{"formula": "orthorhombic AgNi3Al4", "sg": "Cmmm", "xc": "hybrid DFT (HSE06)", "heat of formation [eV atom⁻¹]": -0.54}
{"formula": "trigonal ordered In0.25Ga0.75Te0.75S0.25", "sg": "P3m1", "xc": "HSE06+D3", "lowest q = 0 optical phonon frequency ν_opt (minus sign if imaginary) [cm^-1]": 13.66}
{"formula": "trigonal Ta3W2Ti", "sg": "P3m1", "xc": "DFT-PBEsol", "atomic volume [Å³ per atom]": 16.6}
{"formula": "orthorhombic InB4P4Sb", "sg": "Imm2", "xc": "DFT (LDA)", "density of states within about 0.2 eV of the Fermi energy [states/eV per atom]": 0.091}
{"formula": "zinc-blende BP", "xc": "TM", "atomic volume [Å³ per atom]": 11.5, "measured": "volume 11.68 Å³/atom (diffraction)"}
{"formula": "rhombohedral PbSb2Te4", "sg": "R-3m", "xc": "sX-LDA", "calculated band gap [eV]": 0.47}
{"formula": "Na2NiO2", "sg": "R-3m", "xc": "DFT (r2SCAN)", "density of states within about 0.2 eV of the Fermi energy [states/eV per atom]": 0.436, "spin polarization around the Fermi energy [%]": 75.89, "largest single-site spin moment (m_max) [Bohr magnetons]": 1.368}
{"formula": "TaW2Ge6", "sg": "C222", "xc": "DFT (r2SCAN)", "electron-phonon coupling parameter": 0.486, "electron MFP at 300 K [nm]": 4.221}
{"formula": "B19 MoIr", "case": "under biaxial strain of +2% in the (001) plane", "xc": "DFT-PBEsol", "remark": "doubtful: differences from other cells or methods may come from unequal k-meshes, smearings or other settings; without LO-TO splitting", "highest Γ-point phonon frequency [cm^-1]": 224}
{"formula": "tetragonal Al7NP6", "sg": "I-4m2", "xc": "DFT-PBEsol", "remark": "without LO-TO splitting", "highest Γ-point phonon frequency [cm^-1]": 518}
{"formula": "tetragonal ScHfZnSn", "sg": "P4mm", "xc": "HISS", "calculated band gap [eV]": 0.00}
{"formula": "tetragonal NbRuNiAl", "sg": "I-4m2", "case": "under 8 GPa pressure", "xc": "DFT (r2SCAN)", "atomic volume [Å³ per atom]": 13.5}
{"formula": "tetragonal MnBeZn2O4", "sg": "I-42m", "case": "ε_[110] = -1.6%, uniaxial", "xc": "DFT (r2SCAN)", "total magnetic moment per atom [μB per atom]": 0.62}
{"formula": "Co3InN", "sg": "Pm-3m", "xc": "SOGGA", "density of states within about 0.4 eV of the Fermi energy [states/eV per atom]": 0.789, "spin polarization around the Fermi energy [%]": -36.26, "largest single-site spin moment (m_max) [Bohr magnetons]": 0.855}
{"formula": "ferroelectric orthorhombic ZrO2", "case": "under +1.2% shear between [001] and [010]", "xc": "DFT (r2SCAN)", "static dielectric constant κ": 25.9, "measured": "ZrO2 (phase not stated): static permittivity 25 (gate dielectric)"}
{"formula": "orthorhombic ordered Mg0.5Zn0.5S0.5Se0.5", "sg": "Pmm2", "case": "under 0.5 GPa pressure", "xc": "DD-r2SCANH", "calculated smallest valence-to-conduction band gap at the same k-point [eV]": 3.807}